HSE06@PBE run on SrAl₂HfO₆ (P4/mmm, tetragonal), pressure: 6 GPa finished: theoretical minimum direct band gap = 4.652 eV
PET-OMAD-S (machine-learned potential) run on CsCl-type ZrRu, biaxially strained by +2.4% in the (001) plane finished: average volume per atom = 17.4 Å³/atom; vs measured: unstrained ZrRu (Pm-3m): volume 17.16 Å³/atom (diffraction)
MACE-MPA-0 (machine-learned potential) run on LaY (P6̄m2, hexagonal) finished: shear modulus (VRH average) = 15.77 GPa, Hill-averaged Young's modulus = 41.09 GPa, elastic tensor component C11 = 54.49 GPa, elastic tensor component C12 = 24.73 GPa, elastic tensor component C13 = 21.45 GPa, elastic tensor component C33 = 69.13 GPa
SevenNet-0 (machine-learned potential) run on full-Heusler LiIrGa₂, biaxially strained by +3% in the (001) plane finished: average volume per atom = 14.1 Å³/atom; vs measured: unstrained LiIrGa2 (Fm-3m): volume 13.53 Å³/atom (diffraction)
PBE+D3(BJ) run on Zn₂PBr (R3m, rhombohedral) finished: average volume per atom = 23.3 Å³/atom
PET-MAD-S 1.6+D3(BJ) (machine-learned potential) run on CuHFCl (R3m), +1% biaxial strain in the (0001) plane finished: strain-induced change in total energy = 0.954 meV/atom, direction-averaged in-plane stress σip (positive for tension) = 0.920 GPa
PBE+D3 run on magnesium arsenide (P3̄m1, trigonal), with the lattice vectors of Mg₃Sb₂ (remark: without LO-TO splitting) finished: ω_max(Γ) = 227 cm^-1
r2SCAN+rVV10 run on gallium arsenide (P6₃/mmc, hexagonal), pressure: 1.5 GPa (remark: doubtful: it relaxed to a cell whose proportions differ from the given one's by over 8%) finished: theoretical energy gap = 0.00 eV; vs measured: GaAs (cubic, F-43m) at ambient pressure: band gap 1.42 eV (direct)
DFT-LDA run on SiIn (Fm3̄m, cubic) (remark: doubtful: it includes the strain energy of another functional's geometry) finished: relative energy E_rel (reference: I4̄m2 structure) = 4.15 meV/atom
vdW-DF2 run on Ca6Bi3Br2Cl (P31m) finished: theoretical energy gap = 0.98 eV
DFT (r2SCAN) run on Sc₃GaO₆ (R3, rhombohedral) (remark: doubtful: it includes the strain energy of another functional's geometry) finished: ΔHf = -3.39 eV atom⁻¹
r2SCAN+D3(BJ) run on B₂NP (Amm2, orthorhombic), pressure: 1 GPa finished: average volume per atom = 12.1 Å³/atom
PET-OMat-S (machine-learned potential) run on TiNbCP (R3m) (remark: without LO-TO splitting) finished: ω_max(Γ) = 570 cm^-1
DFT (PBE) run on RbMg₂AsS (I4̄m2, tetragonal) finished: average volume per atom = 31.1 Å³/atom
SevenNet-l3i5 (machine-learned potential) run on orthorhombic barium titanate finished: average volume per atom = 13.6 Å³/atom; vs measured: volume 12.87 Å³/atom (diffraction)
rev-vdW-DF2 run on InGaScAs₃ (I4mm, tetragonal) (remark: doubtful: it includes the strain energy of another functional's geometry) finished: ΔHf = -0.42 eV atom⁻¹
DFT (PBE) run on Hf4CN (P2/c), on the lattice of Ti4CN finished: average nearest-neighbor distance = 2.094 Å, average nearest-neighbor distance at the 3-coordinate Hf site = 2.120 Å
PBE0@PBE run on MgSn₂ZnO₄ (P4mm, tetragonal) finished: theoretical minimum direct band gap = 2.738 eV
DFT (PBE) run on ScVC2 (R-3m), +0.75% biaxial strain in the (0001) plane finished: theoretical energy gap = 0.00 eV
PBE+U run on Na₄V₇NiO₁₆ (Pm, monoclinic) finished: magnetization M = 0.39 μ_B/atom
DFT (PBEsol) run on CrNbSe₂O₁₀ (P4, tetragonal) finished: theoretical energy gap = 0.00 eV
DFT (PBEsol) run on Th₂PdAu₃ (P6̄m2, hexagonal) finished: average volume per atom = 21.6 Å³/atom
DFT (r2SCAN) run on wurtzite InP (P63mc) finished: unit-cell parameter a = 4.169 Å, c lattice constant = 6.845 Å, D_calc = 4.699 g/cc, average nearest-neighbor distance = 2.556 Å, minimum first-shell distance around In = 2.556 Å, distance from indium to the furthest atom in its first coordination sphere = 2.563 Å; vs measured: InP (F-43m): density 4.8 g/cm³ (given as specific gravity); InP (P63mc): a = 4.142, c = 6.801 Å (nanostructure, X-ray diffraction)
optB88-vdW run on 2H-WTe2 (P63/mmc) finished: elastic tensor component C33 = 75.83 GPa, elastic tensor component C44 = 24.97 GPa, ν (Hill average) = 0.233